formula, symmetry, case, expt., theory, remark, result
Zn₇InN₂, "P4/mmm, no. 123", -, -, MACE-MPA-0 (machine-learned potential), -, compression modulus 76 GPa
Ba4Zr3S10, I4/mmm, -1.5% uniaxial strain along [110], -, HSE, -, calculated bandgap energy 1.17 eV
AuSb3O6, P2/m, on the lattice of AuBi3O6, -, r²SCAN, -, elastic-constant Debye temperature TD 239.9 K
BeP₂ (beryllium diphosphide), "P2₁/c, no. 14", under 5 GPa pressure, -, PBEsol0, -, calculated smallest direct gap 2.376 eV
CsTlTcFCl₅, "P4₂mc, no. 105", -, -, GGA-PBEsol, -, ΔHf -1.28 eV atom⁻¹
Pb₂HfNbO₆, "I4/mmm, no. 139", -, -, PBEsol+DMFT, -, maximum long-time d-shell magnetic moment in the paramagnetic phase 0.366 μ_B; largest unscreened (instantaneous) d-shell local moment 1.458 μ_B; m*/m_band 1.297
Sc3AuGa3Ge2, P-62m, -, -, r²SCAN, -, calculated bandgap energy 0.00 eV
C₄H₄O₂, "P2₁, no. 4", under 1.5 GPa pressure, -, PBEsol+D3(BJ), doubtful, hole effective mass (harmonic mean over directions) 2.761 mₑ
Nb₄Mn, "I4/m, no. 87", -, -, BEEF-vdW, -, calculated bandgap energy 0.00 eV
MgZr₂Mo, "P4/mmm, no. 123", "ε_[001] = +1.5%, uniaxial", -, GGA-PBEsol, -, "DOS within ~0.2 eV of EF 0.974 states/eV per atom; mean Fermi velocity ⟨vF⟩ 3.146 10⁵ m/s; strain energy per atom 0.733 meV atom⁻¹; uniaxial stress (+ tensile, − compressive) 0.705 GPa"
MgPtNiIn, "F4̄3m, no. 216", under 6 GPa pressure, -, PBEsol+DMFT, -, calculated bandgap energy 0.00 eV
MoCoPt₂, "P4/mmm, no. 123", -, -, GGA-PBEsol, -, DOS within ~0.2 eV of EF 1.317 states/eV per atom; mean Fermi velocity ⟨vF⟩ 2.676 10⁵ m/s; DOS spin polarization near EF 16.88 %; highest spin magnetic moment among all atomic sites 0.633 μ_B; MAE (positive for easy axis) -0.376 meV atom⁻¹; uniaxial magnetocrystalline anisotropy constant Ku (positive for easy axis) -4.355 MJ/m³
CdPb₄Se₅, "I4/mmm, no. 139", (110) plane strained biaxially by +1%, -, HSE, -, a 4.351 Å; lattice constant c 30.54 Å; crystallographic density Dx 7.674 g/cc; mean NN distance 2.878 Å; minimum first-shell distance around Se 2.755 Å; distance from Se to its farthest first-shell neighbor 3.380 Å
ScInS₂, "R3m, no. 160", -, -, r²SCAN, -, calculated bandgap energy 0.51 eV
GeP, P-3m1, -, GeP (C2/m): band gap = 0.9 eV, HSE06+D3(BJ), -, calculated bandgap energy 0.00 eV
CdGa₄Se₇, "C2/c, no. 15", -, -, r²SCAN, -, mean atomic volume 26.6 Å³/atom